PbGeMo$_2$Te$_6$ (R3), +3% (0001) biaxial strain; r²SCAN+rVV10; net moment: 0.42 μB/atom
CsCl-type HgMn, +3% (111) biaxial strain; DFT-PBE; net moment: 0.00 μB/atom
CoTiLa$_2$O$_6$ (Fm$\bar{3}$m), at p = 4 GPa; TPSS; net moment: 0.10 μB/atom
NiPdPtFe (Pmmm), -4.5% (010) biaxial strain; DFT-PBEsol; net moment: 1.11 μB/atom
CrNaSe$_2$ (C2/m); DFT-PBE (remark: not the ground state); net moment: 0.00 μB/atom; vs experimental value: CrNaSe2 (R-3m): saturation moment per atom 0.75 μB (single crystal, in a saturating field, 2 K, SQUID magnetometry)
NiPdPtCo (Pmmm); DFT-PBE; net moment: 0.89 μB/atom
TiSrLiH$_6$ (F$\bar{4}$3m), uniaxial ε_[111] = -3%, ε$_⊥$ = 0; DFT-PBEsol; net moment: 0.11 μB/atom
Cr4Fe2C (Fd-3m); DFT-PBE; net moment: 0.32 μB/atom